When an atomically thin sheet of Bi2Te3 (in-plane strain: +1.5%, biaxial) is calculated with LDA (remark: without LO-TO splitting), the highest-frequency Γ mode without LO–TO splitting is 148 cm^-1. When HfMoO5 (C2/m) (-2.4% uniaxial strain along [100]) is calculated with PBEsol (remark: without LO-TO splitting), the highest-frequency Γ mode without LO–TO splitting is 967 cm^-1. We ran rev-vdW-DF2 on PbO (Pmn21) (+0.8% biaxial strain in the (010) plane) (remark: without LO-TO splitting) and found that its highest-frequency Γ mode without LO–TO splitting is 409 cm^-1. We ran PBE on Si2N2O (Cmc21) (at 10 GPa) (remark: without LO-TO splitting) and found that its highest-frequency Γ mode without LO–TO splitting is 1058 cm^-1. When GaN (+0.5% axial strain in the [11-20] direction) is calculated with Tersoff (force field) (remark: without LO-TO splitting), the highest-frequency Γ mode without LO–TO splitting is 786 cm^-1. When unstrained GaN (P63mc) is measured, the highest zone-centre phonon is 692 cm⁻¹ (300 K, inelastic x-ray scattering). When CoNiAl2 (P4/mmm) (pressure: 4 GPa) is calculated with r2SCAN (remark: without LO-TO splitting), the highest-frequency Γ mode without LO–TO splitting is 408 cm^-1. When Sr3O2S (P-3m1) is calculated with PBEsol (remark: without LO-TO splitting), the highest-frequency Γ mode without LO–TO splitting is 392 cm^-1. We ran PBE on LiGaC (P63/mmc) (remark: without LO-TO splitting) and found that its highest-frequency Γ mode without LO–TO splitting is 636 cm^-1. We ran MACE-MPA-0 (machine-learned potential) on SrCoSO (Cmcm) (remark: not the ground state; without LO-TO splitting) and found that its highest-frequency Γ mode without LO–TO splitting is 308 cm^-1. We ran r2SCAN on delafossite CuInO2 (-2% axial strain in the [0001] direction) (remark: without LO-TO splitting) and found that its highest-frequency Γ mode without LO–TO splitting is 692 cm^-1. Experimentally, unstrained CuInO2 (3-layer polytype, R-3m) has a highest zone-centre phonon of 678 cm⁻¹ (powder, Raman). We ran PBE on ZnPdAl2 (Fm-3m) (remark: without LO-TO splitting) and found that its highest-frequency Γ mode without LO–TO splitting is 223 cm^-1. When anatase-type SnO2 (-1% axial strain in the [110] direction) is calculated with PBEsol (remark: without LO-TO splitting), the highest-frequency Γ mode without LO–TO splitting is 730 cm^-1. As measured, unstrained SnO2 (P42/mnm) has a highest zone-centre phonon of 781 cm⁻¹ (Raman). We ran SevenNet-0 (machine-learned potential) on Sc2InAl3Cu3O12 (Cm) (remark: without LO-TO splitting) and found that its highest-frequency Γ mode without LO–TO splitting is 654 cm^-1. When Fe2PtCo9 (P4/mmm) is calculated with MACE-MPA-0 (machine-learned potential) (remark: without LO-TO splitting), the highest-frequency Γ mode without LO–TO splitting is 215 cm^-1. When TiAsCl (P3m1) (+0.5% biaxial strain parallel to (0001)) is calculated with LDA (remark: without LO-TO splitting), the highest-frequency Γ mode without LO–TO splitting is 328 cm^-1. We ran PBEsol on an atomically thin sheet of GaSbSeTe2 (remark: without LO-TO splitting) and found that its highest-frequency Γ mode without LO–TO splitting is 210 cm^-1. When GaSb is calculated with r2SCAN (remark: without LO-TO splitting), the highest-frequency Γ mode without LO–TO splitting is 225 cm^-1. When it is measured, the highest zone-centre phonon is 226 cm⁻¹ (by Raman scattering, on a bulk sample). We ran PBE on PdCuSnBi (Pmm2) (remark: without LO-TO splitting) and found that its highest-frequency Γ mode without LO–TO splitting is 212 cm^-1. When Pb2SeTe (R-3m) is calculated with PBE (remark: without LO-TO splitting), the highest-frequency Γ mode without LO–TO splitting is 118 cm^-1. When Se2S (C2) is calculated with PBE+D3(BJ) (remark: without LO-TO splitting), the highest-frequency Γ mode without LO–TO splitting is 305 cm^-1. We ran LDA on Zn2SSe (P-4m2) (remark: without LO-TO splitting) and found that its highest-frequency Γ mode without LO–TO splitting is 298 cm^-1. When SnGeS2Se2 (Pm) (+2.4% axial strain in the [001] direction) is calculated with PET-OMAD-S+D3(BJ) (machine-learned potential) (remark: without LO-TO splitting), the highest-frequency Γ mode without LO–TO splitting is 320 cm^-1. When Ga2BAs3 (Imm2) (-1% biaxial strain parallel to (010)) is calculated with PBE (remark: without LO-TO splitting), the highest-frequency Γ mode without LO–TO splitting is 591 cm^-1. We ran PBE+D3(BJ) on Zn2PBr (R3m) (+1% biaxial strain parallel to (0001)) (remark: without LO-TO splitting) and found that its highest-frequency Γ mode without LO–TO splitting is 353 cm^-1.